{"formula": "La3Au3Sb4", "sg": "I-43d", "case": "Bi-for-Sb substitution, site fraction 1/16", "measured": "undoped La3Au3Sb4 (I-43d): band gap 0.15 eV (polycrystal, optical reflectivity)", "xc": "vdW-DF", "computed widest gap in the density of states around EF [eV]": 0.634, "computed E_LUMO − E_HOMO [eV]": 0.634}
{"formula": "cotunnite HfO2", "sg": "Pnma", "case": "Sr substituting for Hf, 1 in 16", "measured": "HfO2 (phase not stated): band gap 5.6 eV (approximate, gate dielectric)", "xc": "hybrid DFT (HSE06)", "remark": "doubtful: the moment doesn't fit the electron count, so bands are partly filled on this k-mesh", "computed widest gap in the density of states around EF [eV]": 3.189, "computed E_LUMO − E_HOMO [eV]": 0.000, "cell spin magnetic moment [μB]": 1, "max. atomic spin moment ms [μB]": 0.489}
{"formula": "ordered Si0.5Ge0.5", "sg": "P-4m2", "case": "C-for-Ge substitution (next to 2 Ge and 2 Si), site fraction 1/32", "measured": "Si0.5Ge0.5 (alloy, amorphous): optical gap 1.45 eV (film, hydrogenated a-Si,Ge:H, about 50 at.% Ge, glow discharge, Tauc plot)", "xc": "hybrid DFT (HSE06)", "computed widest gap in the density of states around EF [eV]": 0.932, "computed E_LUMO − E_HOMO [eV]": 0.932}
{"formula": "Sc5In2AlN8", "sg": "P2/m", "xc": "hybrid DFT (HSE06)", "computed widest gap in the density of states around EF [eV]": 2.333, "computed E_LUMO − E_HOMO [eV]": 2.333}
{"formula": "c-boron nitride", "case": "Pd-for-B substitution, site fraction 1/27", "measured": "undoped BN (zinc blende, F-43m): band gap 6.1 eV (indirect)", "xc": "LDA+U", "remark": "doubtful: the moment doesn't fit the electron count, so bands are partly filled on this k-mesh", "computed widest gap in the density of states around EF [eV]": 2.356, "computed E_LUMO − E_HOMO [eV]": 0.000}
{"formula": "orthorhombic perovskite potassium metaniobate", "xc": "TPSSh", "computed widest gap in the density of states around EF [eV]": 2.974, "computed E_LUMO − E_HOMO [eV]": 2.974}
{"formula": "gallium mononitride", "sg": "P4_2/mnm", "case": "Mn-for-Ga substitution, site fraction 1/16", "measured": "undoped GaN (P63mc): band gap 3.34 eV", "xc": "hybrid DFT (HSE06)", "computed widest gap in the density of states around EF [eV]": 1.639, "computed E_LUMO − E_HOMO [eV]": 1.639, "cell spin magnetic moment [μB]": 4, "max. atomic spin moment ms [μB]": 3.461}
{"formula": "CuF3", "case": "O substituting for F in a sheet, 1 in 24", "xc": "hybrid DFT (HSE06)", "computed widest gap in the density of states around EF [eV]": 3.405, "computed E_LUMO − E_HOMO [eV]": 3.405, "cell spin magnetic moment [μB]": 17, "max. atomic spin moment ms [μB]": 1.351}
{"formula": "UCu2P2O10", "sg": "C2/m", "case": "neutral O vacancy defect (site 1 of 4), 30 atoms/cell", "xc": "DFT (PBEsol)", "computed widest gap in the density of states around EF [eV]": 0.255, "computed E_LUMO − E_HOMO [eV]": 0.000}
{"formula": "LiNbO2", "sg": "P63/mmc", "case": "Re substituting for Nb, 1 in 8", "xc": "hybrid DFT (HSE06)", "computed widest gap in the density of states around EF [eV]": 0.906, "computed E_LUMO − E_HOMO [eV]": 0.889, "cell spin magnetic moment [μB]": 2, "max. atomic spin moment ms [μB]": 0.707}
{"formula": "Pb4Hf3TiO12", "sg": "Pm", "case": "Sb substituting for Pb (site 3 of 3), 1 in 8", "xc": "DD-r2SCANH", "computed widest gap in the density of states around EF [eV]": 2.383, "computed E_LUMO − E_HOMO [eV]": 2.075, "cell spin magnetic moment [μB]": 1, "max. atomic spin moment ms [μB]": 0.753}
{"formula": "chalcopyrite magnesium silicon diphosphide", "case": "Sc-for-Mg substitution, site fraction 1/16", "measured": "undoped MgSiP2 (chalcopyrite, I-42d): band gap 2.03 eV (298 K, pseudodirect, E perpendicular to c, photoconductivity)", "xc": "DFT (r2SCAN)", "remark": "doubtful: the moment doesn't fit the electron count, so bands are partly filled on this k-mesh", "computed widest gap in the density of states around EF [eV]": 1.582, "computed E_LUMO − E_HOMO [eV]": 0.000}